Computed values

## chalcopyrite CuInSe2 in I-42d
DFT (PBE) results
remark: doubtful: it includes the strain energy of another functional's geometry
E_form: -0.43 eV/atom
lab value: formation enthalpy -200 kJ/mol

## AgCdAsS3 in Cc
DFT (PBEsol) results
calculated E_gap: 1.44 eV
lab value: AgCdAsS3 (C2/c): band gap 2.2 eV (powder)

## VW2Si6 in Immm, (110) surface plane, 8.8 Å film
WC results
workfunction: 5.02 eV

## SnPbSSe, ultrathin sheet
PET-MAD-S 1.6 (machine-learned potential) results
mixing energy relative to isostructural Sn2SSe and Pb2SSe sheets: -5.179 meV/atom

## beta-Ge3N4, (0001) surface plane, 6.2 Å film
DFT (PBE) results
ionization potential: 6.21 eV

## Mn2AlB2 MAB phase in Cmmm
DFT (PBE) results
unit-cell parameter a: 2.893 Å
cell length b: 11.07 Å
unit cell dimension c: 2.829 Å
lab value: a = 2.92, b = 11.08, c = 2.89 Å (diffraction, on the paper's own axes)

## B2 NiAl, (110) surface plane, 10.2 Å film
optB86b-vdW results
calculated E_gap: 0.00 eV
lab value: bulk NiAl (CsCl structure, Pm-3m): band gap 0 eV (metallic, no gap)

## TiTaRu2 in P4/mmm, (110) surface plane, 4.3 Å film
WC results
DOS near E_F (about ±0.2 eV): 0.789 states/eV per atom

## monoclinic CaC2-II, (010) surface plane, 4.1 Å film
r2SCAN meta-GGA results
ionization potential: 6.14 eV

## TiTaSi4 in C2/m
r2SCAN meta-GGA results
V/N: 14.5 Å^3/atom

## Heusler Co2MnGa
r2SCAN meta-GGA results
DOS near E_F (about ±0.2 eV): 0.609 states/eV per atom
mean carrier speed at the Fermi energy: 2.297 10⁵ m/s
near-E_F spin polarization: 25.69 %
maximum spin magnetic moment on a single atom: 2.888 μ_B
lab value: ordered moment 3 μB (L21, for Mn)

## CoCuGe2 in Pmn21, (100) surface, 3.5 Å film
r2SCAN meta-GGA results
calculated E_gap: 0.00 eV

## 4H-SnS2, ultrathin sheet, 2 layers
HSE06@PBE results
calculated E_gap: 2.23 eV
lab value: bulk SnS2 (4-layer polytype, P63mc): band gap 2.22 eV (optical absorption)

## Ru2PAs in Pmc21, (010) surface plane, 19.5 Å film
DFT (PBE) results
DOS near E_F (about ±0.2 eV): 0.546 states/eV per atom

## Bi2InSbTe6 in Cm, ultrathin sheet, 2 layers
r2SCAN+D4 results
calculated E_g^dir: 0.799 eV

## NbReSi in P-62m
r2SCAN+rVV10 results
DOS near E_F (about ±0.4 eV): 0.544 states/eV per atom

## NiCuAl2 in P4/mmm
DFT (PBE) results
B_0: 137 GPa

## YInN2 in Cmmm, point defect C_N (site 3 of 4), 6.25% C
r2SCAN meta-GGA results
net spin magnetization integrated over the cell: 1 μ_B
maximum spin magnetic moment on a single atom: 0.267 μ_B

## CoNiCu in C2/m, (100) surface plane, 18.3 Å film
DFT (PBE) results
net spin moment: 0.73 μ_B/atom

## Te-I, (0001) surface plane, 10.0 Å film
r2SCAN meta-GGA results
remark: doubtful: it includes the strain energy of another functional's geometry
γ_surf: 0.44 J m-2

## Si in Ia-3, neutral Si interstitial, 32-atom cell, from the pure elements
Stillinger-Weber (force field) results
E_form: 2.49 eV

## InAl4P5 in R3m, (11-20) surface, 7.8 Å film
HSE03 results
conduction band minimum below the vacuum level: 4.13 eV

## Li2ZrRh4Bi in R-3m
PET-OMAD-S (machine-learned potential) results
Hill shear modulus: 55.64 GPa
VRH-averaged elastic modulus E: 148.1 GPa
second-order elastic constant C11: 226.1 GPa
second-order elastic constant C12: 110.4 GPa
second-order elastic constant C13: 99.26 GPa
second-order elastic constant C33: 240.2 GPa

## Mg6Zn2BN in P4/mmm
BLYP results
DOS near E_F (about ±0.4 eV): 0.395 states/eV per atom

## alpha-SnO in P4/nmm, ultrathin sheet, 2 layers
optB88-vdW results
conduction band minimum below the vacuum level: 3.10 eV
lab value: SnO (P4/nmm): electron affinity 3.8 eV (printed film about 4 nm thick, UPS)

## BaSrTi2O6 in P4mm, neutral O vacancy (site 1 of 4), 30-atom cell
DFT (PBE) results
remark: doubtful: the moment doesn't fit the electron count, so bands are partly filled on this k-mesh
net spin magnetization integrated over the cell: 1.407 μ_B
maximum spin magnetic moment on a single atom: 0.155 μ_B

## FeSiAs in F-43m
DFT (PBEsol) results
remark: doubtful
DOS near E_F (about ±0.4 eV): 0.665 states/eV per atom

## C54-TiSi2, (001) surface plane, 8.5 Å film
DFT (PBEsol) results
γ_surf: 2.16 J m-2

## CaCdF4 in P4/mmm
DFT (PBE) results
static dielectric constant κ: 9.4

## Ga2SbAs in P-4m2, neutral point defect Va_Sb, 32-atom cell, from the pure elements
DFT (PBEsol) results
remark: doubtful
E_form: 2.52 eV

## rock-salt HfC in Fm-3m, (110) surface plane, 13.0 Å film
DFT (PBE) results
DOS near E_F (about ±0.2 eV): 0.301 states/eV per atom

## Na3Li3Sb2 in P3m1, (11-20) surface plane, 5.1 Å film
PBE+D3 results
calculated E_gap: 0.47 eV